Compound, Space group, System, Method, Remark, top zone-centre optical mode [1/cm], measured
B2 CuZr, -, +3% (111) biaxial strain, PET-OMat-S (machine-learned potential), without LO-TO splitting, 171, -
alpha-lead dioxide, -, +1% (100) biaxial strain, PBEsol, without LO-TO splitting, 593, unstrained PbO2 (P42/mnm): highest zone-centre phonon 653 cm⁻¹ (Raman)
C5Mo4Ti4, Cm, -, PET-OMAD-S (machine-learned potential), without LO-TO splitting, 753, -
TaSe2 (tantalum diselenide), -, "free-standing 2D crystal, +2% in-plane uniaxial strain perpendicular to the shortest lattice vector", PBE, without LO-TO splitting, 250, -
Co2GaRe, Fm-3m, -, PBEsol, without LO-TO splitting, 230, -
zinc-blende boron arsenide, -, -, PBEsol, without LO-TO splitting, 691, "highest zone-centre phonon 698 cm⁻¹ (zinc blende, single crystal, 294 K, Raman spectroscopy)"
Ru2Th, Fd-3m, +1% (001) biaxial strain, r2SCAN, without LO-TO splitting, 239, -
zinc-blende Si0.5Ge0.5, -, "under biaxial strain of +1% in the (001) plane, other dimensions fixed", PBE, without LO-TO splitting, 390, "Si0.5Ge0.5 (diamond-type random alloy, Fd-3m): highest zone-centre phonon 490 cm⁻¹ (film, 300 K, Raman scattering)"
Zr4CAs4, I4/mmm, -, PBE, without LO-TO splitting, 355, -
ordered GaTe0.75S0.25, P3m1, -2% (0001) biaxial strain, PBE+D3(BJ), without LO-TO splitting, 295, -
Al2Cu, P-3m1, -2% (0001) biaxial strain, EAM (force field), without LO-TO splitting, 327, -
F8Mg3Pb, Cmmm, -, PET-MAD-S 1.6 (machine-learned potential), without LO-TO splitting, 469, -
ordered W0.5Mo0.5Te2, -, free-standing 2D crystal, PBE, without LO-TO splitting, 278, -
1T-palladium ditelluride, -, -, PET-MAD-S 1.6 (machine-learned potential), without LO-TO splitting, 176, -
CaHfHg3Pd7, Pm, -, MACE-MPA-0 (machine-learned potential), without LO-TO splitting, 215, -
Ca2H3PO6, P-62m, -, SevenNet-0 (machine-learned potential), without LO-TO splitting, 3812, -
C2CrMo, P4/mmm, -, PET-OMat-S (machine-learned potential), without LO-TO splitting, 558, -
LaScO3 (lanthanum scandate), P3m1, at the lattice parameters of LaYO3, PBEsol, without LO-TO splitting, 580, -
rutile SnO2, P42/mnm, -1.6% biaxial strain in the (001) plane, LDA, without LO-TO splitting, 777, "unstrained SnO2 (rutile (cassiterite), P42/mnm): highest zone-centre phonon 773 cm⁻¹ (Raman)"
wurtzite cadmium sulfide, P6_3mc, -, PBEsol, without LO-TO splitting, 296, "CdS (F-43m): highest zone-centre phonon 246 cm⁻¹ (film, 4.1 nm, 100 K, in situ resonant Raman)"
rock-salt lead telluride, -, -, r2SCAN, without LO-TO splitting, 30, "highest zone-centre phonon 31.46 cm⁻¹ (rocksalt, 296 K, inelastic neutron scattering)"
CaF4Ge, P4/nmm, -, PET-MAD-S 1.6+D3(BJ) (machine-learned potential), without LO-TO splitting, 531, -
Al2SeS, -, sheet, optB88-vdW, without LO-TO splitting, 472, -
TiSiC2, P63mc, -, PBE, without LO-TO splitting, 781, -
CsF6KW, F-43m, -, CHGNet 0.3.0 (machine-learned potential), without LO-TO splitting, 537, -
GaBP2, P3m1, -, r2SCAN, without LO-TO splitting, 713, -
BaPb3, Pm-3m, -, LDA, without LO-TO splitting, 119, -
O4PtW, Cmmm, -, SevenNet-0 (machine-learned potential), doubtful: it relaxed to a cell whose proportions differ from the given one's by over 8%; without LO-TO splitting, 669, -
ordered InP0.5As0.5, P3m1, +3% (0001) biaxial strain, PBEsol, "doubtful: differences from other cells or methods may come from unequal k-meshes, smearings or other settings; without LO-TO splitting", 311, -
beta-lithium nitride, -, -, PBEsol+D3(BJ), without LO-TO splitting, 656, -
InBN2, P3m1, -, PBEsol, without LO-TO splitting, 1136, -
AgNb3, Pm-3m, -, PBEsol, without LO-TO splitting, 225, -